First-principles data

Task: estimate the PBEsol result for neutral interstitial Li in BaPbTi2O6 in I4mm (30-atom simulation cell) (remark: doubtful).
Answer: total spin magnetic moment of the cell 0.004 μB and largest local magnetic moment (spin contribution) 0.077 μB

Q: What does PBE give for In6As2PSb3 in P31m?
A: The K0 is 42 GPa.

Task: estimate the PBE+D3 result for the (110) surface of zinc tin antimonide in I-42d (film 4.4 angstroms in thickness).
Answer: electron affinity (EA) 4.12 eV

Q: What does PET-MAD-S 1.6 (machine-learned potential) give for pyrite-type palladium diantimonide?
A: The mean atomic volume is 23.3 Å³/atom.
Measurements on PdSb2 (Pa-3) find a volume of 22.45 Å³/atom (diffraction).